DFT results

formula & symmetry & case & theory & remark & result & experiment \\
\hline
C15 TiCr$_2$ & - & - & PBEsol & - & average volume per atom 13.0 Å³/atom & TiCr2 (P63/mmc): volume 14.05 Å³/atom (diffraction) \\
VMo5Si2 & P-4m2 & on the lattice of VMo5Ge2 & HSE06 & - & calculated band gap 0.00 eV & - \\
PbI$_2$ & - & sheet, both in-plane lattice constants changed by -0.5% & WC & - & hole effective mass m$_h$* harmonically averaged over directions 1.104 m0; energy relative to the unstrained structure 0.184 meV/atom; mean normal membrane stress (tension positive) -0.095 N/m & - \\
HfWMn$_4$ & F$\bar{4}$3m & - & PET-OMAD-S (machine-learned potential) & - & average volume per atom 12.7 Å³/atom & - \\
W$_3$Pt & Pm$\bar{3}$n & (001) biaxial strain, ε$_∥$ = +2%, ε$_⊥$ = 0 & TM & - & calculated band gap 0.00 eV & - \\
C$_7$H$_5$NO$_5$ & P$\bar{1}$ & - & r2SCAN+D4 & - & electron band mass 3.52 m0 & - \\
ferroelectric orthorhombic ZrO$_2$ & - & sheared by +3% between the [010] and [100] axes & HSE06+BSE & - & real part of the complex refractive index at 589 nm with excitonic effects 2.341 & unstrained ZrO2 (phase not stated): refractive index 2.19 \\
SrTa$_2$O$_6$ & P$\bar{3}$1m & +1.2% (10$\bar{1}$0) biaxial strain & MS0 & doubtful & hole effective mass m$_h$* harmonically averaged over directions 5.052 m0 & - \\